{"formula": "tetragonal BaPtGa(100)", "sg": "P4/nmm", "case": "t_film = 6.9 Å", "xc": "DFT-HSE06", "computed Eg [eV]": 0.00}
{"formula": "monoclinic V11Fe", "sg": "C2/m", "case": "neutral vanadium vacancy (site 2 of 5), simulation box of 24 atoms", "xc": "TASK", "DOS near EF (about ±0.4 eV) [states/eV per atom]": 1.203}
{"formula": "Ba2Sr2Se3Te", "sg": "Pmmm", "xc": "AM05", "remark": "doubtful: it includes the strain energy of another functional's geometry", "mixing energy relative to Ba4Se3Te and Sr4Se3Te in the Pmmm structure [meV atom⁻¹]": 35.20}
{"formula": "Ba4SbAsH2", "sg": "Imma", "xc": "mBEEF", "remark": "doubtful: it includes the strain energy of another functional's geometry", "mixing energy relative to Ba2SbH and Ba2AsH in the P4/nmm structure [meV atom⁻¹]": 8.591}
{"formula": "monoclinic In4Sb4Se3S", "sg": "Cm", "xc": "rev-vdW-DF2", "atomic volume [A^3/atom]": 32.6}
{"formula": "tetragonal Ba2UMnS2O4", "sg": "I4/mmm", "xc": "PBEsol+SOC", "net magnetic moment μ [μB per atom]": 0.50}
{"formula": "triclinic NaAgCl6", "sg": "P-1", "case": "neutral Cl vacancy (3-fold site), 32-atom supercell, elemental reference states", "xc": "HSE06+D3(BJ)", "remark": "doubtful: it includes the strain energy of another functional's geometry", "formation energy E_f [eV]": 0.76}
{"formula": "cubic PdAgZn2(110)", "sg": "Fm-3m", "case": "t_film = 8.7 Å", "xc": "TM", "work function [eV]": 4.73}
{"formula": "cubic PtPS", "sg": "P2_13", "xc": "PET-MAD-S 1.6 (machine-learned potential)", "formation energy from the elements [eV per atom]": -0.56}
{"formula": "monoclinic MgCd3ZnTe5", "sg": "Cm", "case": "neutral Zn on the Cd site (site 1 of 3), 30-atom supercell, elemental reference states", "xc": "PET-OMat-S+D3(BJ) (machine-learned potential)", "formation energy E_f [eV]": -0.06}
{"formula": "monoclinic TiPt3S3Te3Se2", "sg": "Cm", "xc": "r2SCAN+D3(BJ)", "mean separation ⟨d⟩ between selenium and its 3 closest neighbors [angstrom]": 2.588, "mean separation ⟨d⟩ between tellurium and its 3 closest neighbors [angstrom]": 2.691}
{"formula": "orthorhombic Bi2S2Se(010)", "sg": "Immm", "case": "t_film = 13.8 Å", "xc": "DFT (LDA)", "remark": "doubtful: it includes the strain energy of another functional's geometry", "surface energy γ [J/m²]": 0.30}
{"formula": "orthorhombic CaLu2O4", "sg": "Cmcm", "case": "Ag atom occupying a Ca lattice site, 1/4 substitution", "xc": "DFT-HSE06", "computed maximum gap around the Fermi energy [eV]": 3.031, "computed occupied-unoccupied gap [eV]": 1.494, "net μ_spin per cell [μB]": 1, "largest single-site spin moment (m_max) [μB]": 0.408}
{"formula": "tetragonal Ti2In", "sg": "I4/mmm", "xc": "PET-OMat-S (machine-learned potential)", "G_VRH [GPa]": 36.31, "VRH Young's modulus [GPa]": 97.47, "polycrystalline Poisson's ratio ν (Hill average)": 0.342, "longitudinal sound velocity vl (polycrystalline) [km s⁻¹]": 4.929, "transverse wave speed cT in a polycrystalline solid [km s⁻¹]": 2.414, "θD from the mean sound velocity [K]": 304.1}
{"formula": "trigonal Ta2WSe4Te2", "sg": "P3m1", "case": "As atom occupying a Se lattice site (site 2 of 4), 1/16 substitution", "xc": "HSE12", "remark": "doubtful: the cell's symmetry or starting geometry may have kept it from a lower structure", "DOS near EF (about ±0.4 eV) [states/eV per atom]": 0.411}
{"formula": "tetragonal Mn3Fe3PtNi", "sg": "P4mm", "case": "Cr atom occupying a Mn lattice site (next to 4 Fe, 4 Mn and 4 Ni), 1/12 substitution", "xc": "DFT-r2SCAN", "remark": "doubtful", "DOS near EF (about ±0.4 eV) [states/eV per atom]": 0.567, "DOS spin polarization near EF [%]": -57.97, "net μ_spin per cell [μB]": 50.72, "largest single-site spin moment (m_max) [μB]": 3.847}
{"formula": "fcc Fe", "sg": "Fm-3m", "case": "Co substituting for Fe, 6.25% Co", "xc": "DFT-HSE06", "DOS near EF (about ±0.4 eV) [states/eV per atom]": 0.568, "DOS spin polarization near EF [%]": -64.69, "net μ_spin per cell [μB]": 47.5, "largest single-site spin moment (m_max) [μB]": 3.184}
{"formula": "orthorhombic W5Mo3", "sg": "Pmm2", "case": "neutral Mo vacancy (next to 2 Mo and 6 W), simulation box of 32 atoms", "xc": "DFT-PBEsol", "DOS near EF (about ±0.4 eV) [states/eV per atom]": 0.544}
{"formula": "monoclinic MgInF5", "sg": "C2/c", "case": "Pb atom occupying an In lattice site, 1/4 substitution", "xc": "DFT-PBEsol", "net μ_spin per cell [μB]": 1, "largest single-site spin moment (m_max) [μB]": 0.219}
{"formula": "ScZrCoSi2", "sg": "C2/m", "case": "(010) surface, 7.7 Å film", "xc": "DFT-HSE06", "DOS near EF (about ±0.2 eV) [states/eV per atom]": 0.465}
{"formula": "monoclinic In5AsSb4(010)", "sg": "Cm", "case": "t_film = 4.6 Å", "xc": "DFT-r2SCAN", "electron affinity (EA) [eV]": 3.68}
{"formula": "Cs3AuO", "sg": "P63/mmc", "xc": "DFT-r2SCAN", "lattice parameter along the a axis [angstrom]": 7.864, "c [angstrom]": 7.095, "crystallographic density Dx [g/cm^3]": 5.346, "mean nearest-neighbor separation [angstrom]": 3.035, "mean separation ⟨d⟩ between gold and its 12 closest neighbors [angstrom]": 4.097, "experimental value": "a = 7.83, c = 7.06 Å (diffraction)"}
{"formula": "rhombohedral In5Al3P7As", "sg": "R3m", "case": "neutral In vacancy (site 2 of 5), 64-atom supercell, elemental reference states", "xc": "AM05", "remark": "doubtful: it includes the strain energy of another functional's geometry", "formation energy E_f [eV]": 4.10}
{"formula": "trigonal PdAuSnBi", "sg": "P3m1", "case": "neutral Pd on the Au site, 36-atom supercell, elemental reference states", "xc": "DFT-PBEsol", "formation energy E_f [eV]": -0.47}
{"formula": "orthorhombic Ti2VSi3", "sg": "Amm2", "xc": "PET-OMat-S (machine-learned potential)", "lowest optical-branch frequency at the BZ center (negative for an imaginary mode) [1/cm]": 147.6}
{"formula": "Zn2SiO4-V", "sg": "Imma", "case": "Cu substituting for Si, 1 in 4", "xc": "DFT-PBEsol", "remark": "doubtful: the moment doesn't fit the electron count, so bands are partly filled on this k-mesh", "computed maximum gap around the Fermi energy [eV]": 1.863, "computed occupied-unoccupied gap [eV]": 0.000, "experimental value": "undoped Zn2SiO4 (willemite, R-3): band gap 5.4 eV"}
{"formula": "tetragonal La5Ag3", "sg": "P4/mmm", "case": "Hf atom occupying a La lattice site (next to 8 Ag and 6 La), 1/20 substitution", "xc": "HISS", "DOS near EF (about ±0.4 eV) [states/eV per atom]": 0.941}
{"formula": "cubic LaYRuCu(110)", "sg": "F-43m", "case": "t_film = 12.2 Å", "xc": "DFT-HSE06", "computed Eg [eV]": 0.00}
{"formula": "zinc-blende CdS", "case": "Gd atom occupying a Cd lattice site, 1/16 substitution", "xc": "DFT-PBEsol", "remark": "doubtful", "net μ_spin per cell [μB]": 6.954, "largest single-site spin moment (m_max) [μB]": 6.786}
{"formula": "orthorhombic Ti2ZnGe3", "sg": "Amm2", "xc": "AM05", "remark": "doubtful: it includes the strain energy of another functional's geometry", "formation energy from the elements [eV per atom]": -0.47}
{"formula": "orthorhombic Ni7Li5", "sg": "Pmm2", "xc": "DFT-r2SCAN", "atomic volume [A^3/atom]": 11.5}
{"formula": "Mg9CdAu6", "sg": "P-31m", "case": "far pair", "xc": "DFT-r2SCAN", "DOS near EF (about ±0.4 eV) [states/eV per atom]": 0.309, "pair association energy (negative favors association) [eV]": -0.025}